Simulation summary

## rhombohedral Sc4C3 [R-3m, No. 166]
LDA results
volumetric mass density: 3.362 g/cm^3
mean distance to the closest neighbouring atom: 2.159 angstrom
length of lattice vector a: 3.697 angstrom
unit cell dimension c: 27.02 angstrom
mean Sc-site bond distance (CN = 4): 2.264 angstrom

## wurtzite CdS, -1.5% equibiaxial strain in (0001)
PET-OMat-S (machine-learned potential) results
strain energy: 3.315 meV/atom
average in-plane stress (σxx + σyy)/2 (tensile > 0): -1.365 GPa

## monoclinic PtHfS4 [P2/m, No. 10]
LDA results
electron band mass: 0.42 mₑ

## rhombohedral ordered In0.5Ga0.5S0.5Se0.5 [R3m, No. 160], +1.6% equibiaxial strain in (0001)
PBE+D3(BJ) results
volume: 26 Å^3/atom

## rhombohedral Ca2N [R-3m, No. 166]
rev-vdW-DF2 results
density of states N(E) averaged over approximately EF ± 0.2 eV: 0.302 states/eV per atom
average vF: 4.621 10⁵ m/s

## monoclinic AlInO3 [Cm, No. 8]
PBE results
computed band-gap energy: 1.9 eV

## cubic Co2Si [Fm-3m, No. 225], ferromagnetic (001) planes stacked antiferromagnetically
PBE results
net magnetic moment μ: 0.0 μB/atom

## orthorhombic ordered Ge0.25Si0.75O2 [Cmmm, No. 65], uniaxial [010] strain of -0.75%
PBE results
computed direct gap Eg,dir: 3.620 eV

## orthorhombic tridymite (SiO2) [C222_1, No. 20], uniaxial [100] strain of +1%
PBE results
computed direct gap Eg,dir: 5.540 eV
measured: unstrained SiO2 (P42/mnm): optical gap 8.75 eV (single crystal, 290 K, optical absorption threshold)

## tetragonal RuHfBa2O6 [P4/mmm, No. 123]
r²SCAN results
remark: not the ground state
volume: 14 Å^3/atom

## cubic Al2CdO4 [Fd-3m, No. 227], at the lattice parameters of ZnAl2O4
r2SCAN+D3(BJ) results
computed band-gap energy: 4.1 eV

## tetragonal Li6SiWS8 [P-42m, No. 111]
PET-OMAD-S (machine-learned potential) results
volume: 26 Å^3/atom